When Rb2TaCl6 (space group Fm-3m) is calculated with r2SCAN, the bulk modulus K is 15 GPa.

When monoclinic Al4YN5 (space group C2/m, no. 12) is calculated with PBEsol, the bulk modulus K is 186 GPa.

We ran SevenNet-0 (machine-learned potential) on cubic RuZrBa2O6 (space group Fm-3m, no. 225) and found that its bulk modulus K is 157 GPa.

We ran MACE-MPA-0+D3(BJ) (machine-learned potential) on orthorhombic Al2TeO6 (space group Cmmm, no. 65) and found that its bulk modulus K is 204 GPa.

We ran PET-OMat-S (machine-learned potential) on rock-salt CdO and found that its bulk modulus K is 123 GPa. In experiments on it, the bulk modulus is 148 GPa (monteponite, isothermal).

We ran MACE-MPA-0 (machine-learned potential) on rhombohedral MgGaScO4 (space group R3m, no. 160) and found that its bulk modulus K is 153 GPa.

We ran PBE+D3(BJ) on hexagonal GaInS2 (space group P-6m2, no. 187) and found that its bulk modulus K is 33 GPa.

We ran PBEsol on cubic Hf3N4 (space group I-43d, no. 220) and found that its bulk modulus K is 138 GPa. Experiment gives Hf3N4 (cubic (c-Hf3N4), I-43d) a bulk modulus of 227 GPa.

When cubic Zn3Nb (space group Pm-3m, no. 221) (fixed VZn3 cell) is calculated with PBE, the bulk modulus K is 189 GPa.

We ran PBEsol on infinite-layer FeCaO2 (space group P4/mmm, no. 123) and found that its bulk modulus K is 128 GPa.

We ran MACE-MPA-0+D3(BJ) (machine-learned potential) on orthorhombic ZnMgO2 (space group Pmn2_1, no. 31) and found that its bulk modulus K is 134 GPa.

When zinc-blende GaBi (space group F-43m) is calculated with PBEsol+D3, the bulk modulus K is 46 GPa.

We ran MACE-MPA-0 (machine-learned potential) on monoclinic CrLiS2 (space group C2/m, no. 12) and found that its bulk modulus K is 67 GPa.

When monoclinic AlY3N4 (space group Pm, no. 6) is calculated with SevenNet-l3i5 (machine-learned potential), the bulk modulus K is 121 GPa.

When monoclinic Sn2Te2SeS (space group Pm, no. 6) is calculated with PET-MAD-S 1.6 (machine-learned potential), the bulk modulus K is 22 GPa.

When ScAlO3 (space group R3c) is calculated with PBE, the bulk modulus K is 178 GPa. Experimentally, ScAlO3 (orthorhombic perovskite, Pnma) has a bulk modulus of 218 GPa (298 K).

When Janus SnSSe is calculated with rev-vdW-DF2, the bulk modulus K is 33 GPa.

We ran WC on ZnSiTe3 (space group R3c) and found that its bulk modulus K is 62 GPa.

We ran PET-OMat-S (machine-learned potential) on tetragonal AgTh2 (space group I4/mcm, no. 140) and found that its bulk modulus K is 71 GPa.

We ran PET-MAD-S 1.6 (machine-learned potential) on B2 MoTa and found that its bulk modulus K is 183 GPa.

We ran PET-OMAD-S (machine-learned potential) on InGaB2N4 (space group P3m1) and found that its bulk modulus K is 216 GPa.

We ran MACE-MPA-0 (machine-learned potential) on trigonal RuCo2Si6 (space group P-3m1, no. 164) and found that its bulk modulus K is 173 GPa.

When orthorhombic YSc2N3 (space group Immm, no. 71) is calculated with PBEsol, the bulk modulus K is 194 GPa.

We ran MACE-MPA-0 (machine-learned potential) on rhombohedral Al3InO6 (space group R3, no. 146) and found that its bulk modulus K is 202 GPa.

We ran MACE-MPA-0 (machine-learned potential) on cubic TaHfSrBaO6 (space group F-43m, no. 216) and found that its bulk modulus K is 155 GPa.

When cubic AlRu2Ga (space group Fm-3m, no. 225) (fixed GaNi2Al cell) is calculated with PET-OMat-S (machine-learned potential), the bulk modulus K is 347 GPa.

We ran PET-MAD-S 1.6 (machine-learned potential) on rhombohedral ZnCdTe2 (space group R3m, no. 160) and found that its bulk modulus K is 42 GPa.

We ran MACE-MPA-0 (machine-learned potential) on tetragonal CuPtTi2 (space group P4mm, no. 99) and found that its bulk modulus K is 152 GPa.

We ran SevenNet-0 (machine-learned potential) on rhombohedral Ge3Si3N8 (space group R-3m, no. 166) and found that its bulk modulus K is 267 GPa.

When tetragonal Zn3CdSe2Te2 (space group P-4m2, no. 115) is calculated with MACE-MPA-0 (machine-learned potential), the bulk modulus K is 46 GPa.

When trigonal InCu2ScO4 (space group P-3m1, no. 164) is calculated with LDA, the bulk modulus K is 154 GPa.

We ran PBE on cubic Pt (space group Fm-3m, no. 225) and found that its bulk modulus K is 250 GPa. Experimentally, it has a bulk modulus of 288.4 GPa (extrapolated to 0 K).